{"formula": "K₃NaP₂O₆F₂", "sg": "P3̄m1", "xc": "r²SCAN", "electronic permittivity": 2.19, "ionic permittivity": 3.62, "refractive index": 1.48, "birefringence": 0.020, "reflectance below the gap": 0.037, "electronic polarisability [Å³ per formula unit]": 14.1}
{"formula": "BaAg₂GeF₈", "sg": "P2/m", "xc": "HSE06", "electronic permittivity": 2.34, "refractive index": 1.53, "birefringence": 0.025, "reflectance below the gap": 0.044, "electronic polarisability [Å³ per formula unit]": 13.6}
{"formula": "Li5TaO5", "sg": "C2/c", "xc": "r²SCAN", "electronic permittivity": 3.03, "ionic permittivity": 6.58, "refractive index": 1.74, "birefringence": 0.071, "reflectance below the gap": 0.073, "electronic polarisability [Å³ per formula unit]": 10.9}
{"formula": "Sr₂CaS₃", "sg": "P3̄m1", "xc": "HSE06", "electronic permittivity": 4.31, "refractive index": 2.08, "birefringence": 0.002, "reflectance below the gap": 0.122, "electronic polarisability [Å³ per formula unit]": 19.3}
{"formula": "MgCoCr₄O₈", "sg": "F4̄3m", "xc": "HSE06", "electronic permittivity": 4.32, "refractive index": 2.08, "birefringence": 0.000, "reflectance below the gap": 0.123, "electronic polarisability [Å³ per formula unit]": 18.2}
{"formula": "double perovskite NaLaFeWO₆", "xc": "HSE06", "electronic permittivity": 4.50, "refractive index": 2.12, "birefringence": 0.111, "reflectance below the gap": 0.129, "electronic polarisability [Å³ per formula unit]": 15.8}
{"formula": "C₈H₁₀MnN₁₂", "sg": "P1̄", "xc": "HSE06", "electronic permittivity": 2.92, "refractive index": 1.71, "birefringence": 0.404, "reflectance below the gap": 0.069, "electronic polarisability [Å³ per formula unit]": 28.8}
{"formula": "CaCuN", "sg": "P4₂/mmc", "xc": "r²SCAN", "electronic permittivity": 10.5, "ionic permittivity": 6.32, "refractive index": 3.23, "birefringence": 0.715, "reflectance below the gap": 0.278, "electronic polarisability [Å³ per formula unit]": 8.23}
{"formula": "AsPO₅", "sg": "P2₁2₁2₁", "xc": "HSE06", "electronic permittivity": 2.96, "refractive index": 1.72, "birefringence": 0.049, "reflectance below the gap": 0.070, "electronic polarisability [Å³ per formula unit]": 7.43}
{"formula": "Pb₃(AsO₄)₂ (trilead diarsenate)", "sg": "P2₁/c", "xc": "r²SCAN", "electronic permittivity": 4.36, "ionic permittivity": 25.3, "refractive index": 2.09, "birefringence": 0.074, "reflectance below the gap": 0.124, "electronic polarisability [Å³ per formula unit]": 25.2, "experimental value": "refractive index = 2.14 (at 589 nm)"}
{"formula": "SrGa₂SiO₆", "sg": "C2/c", "xc": "HSE06", "electronic permittivity": 2.86, "refractive index": 1.69, "birefringence": 0.080, "reflectance below the gap": 0.066, "electronic polarisability [Å³ per formula unit]": 12.4}
{"formula": "BaSc₂(SeO₃)₄", "sg": "P1̄", "xc": "r²SCAN", "electronic permittivity": 3.34, "ionic permittivity": 9.68, "refractive index": 1.83, "birefringence": 0.134, "reflectance below the gap": 0.085, "electronic polarisability [Å³ per formula unit]": 31.5}
{"formula": "Ca₂CuO₂F₂", "sg": "I4/mmm", "xc": "HSE06", "electronic permittivity": 3.47, "refractive index": 1.86, "birefringence": 0.327, "reflectance below the gap": 0.091, "electronic polarisability [Å³ per formula unit]": 9.35}
{"formula": "KZnB₃O₆", "sg": "P1̄", "xc": "r²SCAN", "electronic permittivity": 2.47, "ionic permittivity": 2.81, "refractive index": 1.57, "birefringence": 0.122, "reflectance below the gap": 0.049, "electronic polarisability [Å³ per formula unit]": 10.6}
{"formula": "Ba₃ZnON₂", "sg": "P4/mmm", "xc": "HSE06", "electronic permittivity": 5.11, "refractive index": 2.26, "birefringence": 0.327, "reflectance below the gap": 0.149, "electronic polarisability [Å³ per formula unit]": 21.3}
{"formula": "MgZnGeO₄", "sg": "P4₁22", "xc": "HSE06", "electronic permittivity": 3.40, "refractive index": 1.84, "birefringence": 0.001, "reflectance below the gap": 0.088, "electronic polarisability [Å³ per formula unit]": 7.61}
{"formula": "Li₃Nb₄O₁₂", "sg": "P1", "xc": "HSE06", "electronic permittivity": 4.75, "refractive index": 2.18, "birefringence": 0.109, "reflectance below the gap": 0.138, "electronic polarisability [Å³ per formula unit]": 28.6}
{"formula": "BaZn(CO₃)F₂", "sg": "P6₃/m", "xc": "HSE06", "electronic permittivity": 2.69, "refractive index": 1.64, "birefringence": 0.099, "reflectance below the gap": 0.059, "electronic polarisability [Å³ per formula unit]": 8.62}
{"formula": "La3YSc4O12", "sg": "Pm", "xc": "r²SCAN", "electronic permittivity": 4.56, "ionic permittivity": 24.1, "refractive index": 2.14, "birefringence": 0.046, "reflectance below the gap": 0.131, "electronic polarisability [Å³ per formula unit]": 33.9}
{"formula": "CuGaCl₄", "sg": "P4̄2c", "xc": "r²SCAN", "electronic permittivity": 3.17, "ionic permittivity": 1.82, "refractive index": 1.78, "birefringence": 0.069, "reflectance below the gap": 0.079, "electronic polarisability [Å³ per formula unit]": 15.0}
{"formula": "lecontite (NH₄NaSO₄·2H₂O)", "xc": "HSE06", "electronic permittivity": 2.11, "refractive index": 1.45, "birefringence": 0.025, "reflectance below the gap": 0.034, "electronic polarisability [Å³ per formula unit]": 10.1, "experimental value": "refractive index = 1.453 (lecontite, at 589 nm, greatest principal value)"}
{"formula": "Sr2V2O7", "sg": "C2/m", "xc": "HSE06", "electronic permittivity": 3.15, "refractive index": 1.77, "birefringence": 0.046, "reflectance below the gap": 0.078, "electronic polarisability [Å³ per formula unit]": 18.0}
{"formula": "LaCuF₆", "sg": "R3̄", "xc": "r2SCAN and HSE06", "electronic permittivity": 2.68, "ionic permittivity": 6.57, "refractive index": 1.64, "birefringence": 0.044, "reflectance below the gap": 0.058, "electronic polarisability [Å³ per formula unit]": 9.89}
{"formula": "CuFeCr4Se8", "sg": "F-43m", "xc": "HSE06", "electronic permittivity": 12.7, "refractive index": 3.56, "birefringence": 0.000, "reflectance below the gap": 0.315, "electronic polarisability [Å³ per formula unit]": 54.1}
{"formula": "Bi₂TeSe₂", "sg": "Immm", "xc": "r2SCAN and r2SCAN+rVV10", "remark": "has imaginary modes", "electronic permittivity": 23.2, "refractive index": 4.82, "birefringence": 1.064, "reflectance below the gap": 0.431, "electronic polarisability [Å³ per formula unit]": 35.1, "highest polar longitudinal frequency [cm-1]": 156}
{"formula": "Mg₂Sn₃O₈", "sg": "P6₃mc", "xc": "HSE06", "electronic permittivity": 3.39, "refractive index": 1.84, "birefringence": 0.176, "reflectance below the gap": 0.088, "electronic polarisability [Å³ per formula unit]": 16.7}
{"formula": "AgZnAsS3", "sg": "Cc", "xc": "r²SCAN", "electronic permittivity": 7.36, "ionic permittivity": 4.44, "refractive index": 2.71, "birefringence": 0.246, "reflectance below the gap": 0.213, "electronic polarisability [Å³ per formula unit]": 20.4}
{"formula": "CdI2-type cobalt dibromide", "xc": "r2SCAN+U+rVV10 and HSE06", "electronic permittivity": 4.05, "ionic permittivity": 2.17, "refractive index": 2.01, "birefringence": 0.208, "reflectance below the gap": 0.113, "electronic polarisability [Å³ per formula unit]": 8.91}
{"formula": "BaBiBS₄", "sg": "C2/m", "xc": "HSE06", "electronic permittivity": 5.57, "refractive index": 2.36, "birefringence": 0.555, "reflectance below the gap": 0.164, "electronic polarisability [Å³ per formula unit]": 25.8}
{"formula": "3R-molybdenum(IV) selenide", "xc": "HSE06", "electronic permittivity": 12.6, "refractive index": 3.55, "birefringence": 1.408, "reflectance below the gap": 0.315, "electronic polarisability [Å³ per formula unit]": 11.8, "experimental value": "MoSe2 (2H, P63/mmc): electronic permittivity = 17.1 (in the basal plane, infrared reflectivity), refractive index = 3.26 (at 400 nm, Kramers-Kronig reflectivity); MoSe2 (layered, uniaxial, P63/mmc): size of the birefringence = 1.44 (at 1550 nm, optically negative, spectroscopic ellipsometry)"}
{"formula": "La2Pt2O5", "sg": "P42/m", "xc": "HSE06", "electronic permittivity": 5.74, "refractive index": 2.40, "birefringence": 0.181, "reflectance below the gap": 0.169, "electronic polarisability [Å³ per formula unit]": 18.7}
{"formula": "KV₃O₈ (potassium trivanadate)", "sg": "P2₁/m", "xc": "r²SCAN", "electronic permittivity": 4.22, "ionic permittivity": 13.2, "refractive index": 2.05, "birefringence": 0.457, "reflectance below the gap": 0.119, "electronic polarisability [Å³ per formula unit]": 19.8}